* Ba2Ta2O7 (space group #74), +1.5% equibiaxial strain in (010): PET-MAD-S 1.6 (machine-learned potential) volume per atom 15 Å^3/atom
* Ca2H3PO6 (space group #189), uniaxially strained by +3.6% along [0001]: MACE-MPA-0 (machine-learned potential) volume per atom 11 Å^3/atom
* Pt3Zn3Sn2 (space group #25), +2% equibiaxial strain in (010): DFT (PBE) volume per atom 18 Å^3/atom
* cadmium diarsenide (space group #33): DFT (PBE) volume per atom 29 Å^3/atom
* Ag2PdSn (space group #6), +2% equibiaxial strain in (001): SevenNet-l3i5 (machine-learned potential) volume per atom 19 Å^3/atom
* scandium bismuthide (space group #225), P = 16 GPa: PET-OMat-S (machine-learned potential) volume per atom 23 Å^3/atom
* CsRbSnI6 (space group #129): MACE-MPA-0 (machine-learned potential) volume per atom 47 Å^3/atom
* BaSrHf2O6 (space group #25), uniaxially strained by +2.4% along [001]: DFT (PBE) volume per atom 15 Å^3/atom
* GeSc2Te4 (space group #119): PET-OMat-S (machine-learned potential) volume per atom 29 Å^3/atom
* Al2B3N4P (space group #8), P = 1.5 GPa: rev-vdW-DF2 volume per atom 11 Å^3/atom
* copper(I) fluoride (space group #225): DFT (PBEsol) volume per atom 11 Å^3/atom
* MnFe2Pt4Ni5 (space group #47), uniaxially strained by +1% along [100]: SevenNet-l3i5 (machine-learned potential) volume per atom 13 Å^3/atom
* W2Mo2S7Se (space group #6), -1.5% equibiaxial strain in (001): GFN1-xTB (tight binding) (remark: doubtful: it relaxed to a cell whose proportions differ from the given one's by over 8%) volume per atom 17 Å^3/atom
* 3C-silver: DFT-LDA volume per atom 16 Å^3/atom; vs experiment: volume = 17.06 Å³/atom (diffraction)
* TiTa2Co9 (space group #123), P = 2.5 GPa: PET-OMat-S (machine-learned potential) volume per atom 12 Å^3/atom
* TaNbW4 (space group #216): DFT (PBEsol) volume per atom 17 Å^3/atom
* Sr3ZrHfTiO9 (space group #38), P = 3 GPa: PET-OMat-S (machine-learned potential) volume per atom 13 Å^3/atom
* BaCaZr2O6 (space group #44): rigid-ion Morse (force field) volume per atom 14 Å^3/atom
* Janus SnSSe: DFT-LDA volume per atom 23 Å^3/atom
* AuInCl4 (space group #12): PBEsol+D3 volume per atom 23 Å^3/atom
* Cd6S3SeTe2 (space group P3m1), +4.5% biaxial strain in the (0001) plane: DFT (PBE) volume per atom 31 Å^3/atom
* YSc2InN4 (space group #25), +2% equibiaxial strain in (001): DFT (PBEsol) volume per atom 13 Å^3/atom
* Ga4AsP3 (space group #215), uniaxially strained by +1.2% along [110]: PET-MAD-S 1.6 (machine-learned potential) volume per atom 21 Å^3/atom
* tetragonal lead(II) oxide, -0.5% equibiaxial strain in (001): PET-OMat-S+D3(BJ) (machine-learned potential) volume per atom 20 Å^3/atom; vs experiment: unstrained PbO (P4/nmm): volume = 19.63 Å³/atom (78 K, diffraction)
* ScNiO3 (space group P4mm), at 3 GPa: DFT (PBEsol) volume per atom 10 Å^3/atom
* AlInGa2O6 (space group #164): DFT (PBEsol) volume per atom 11 Å^3/atom
* BaAg2S2 (space group #164): DFT (PBEsol) volume per atom 23 Å^3/atom; vs experiment: volume = 23.97 Å³/atom (diffraction)
* orthorhombic perovskite YGaO3: r2SCAN meta-GGA volume per atom 11 Å^3/atom
* Ba6GeN2Te (space group #187), -0.5% equibiaxial strain in (0001): PET-MAD-S 1.6 (machine-learned potential) volume per atom 32 Å^3/atom
* B31 nickel monosilicide, +1% equibiaxial strain in (001): PET-OMat-S (machine-learned potential) volume per atom 12 Å^3/atom; vs experiment: unstrained NiSi (Pnma): volume = 12.15 Å³/atom (diffraction)
* BaSrRu2O6 (space group #38), uniaxially strained by +1% along [100]: SevenNet-0 (machine-learned potential) volume per atom 13 Å^3/atom
* Sb3N5 (space group #63), uniaxially strained by +2.4% along [001]: DFT (PBEsol) volume per atom 14 Å^3/atom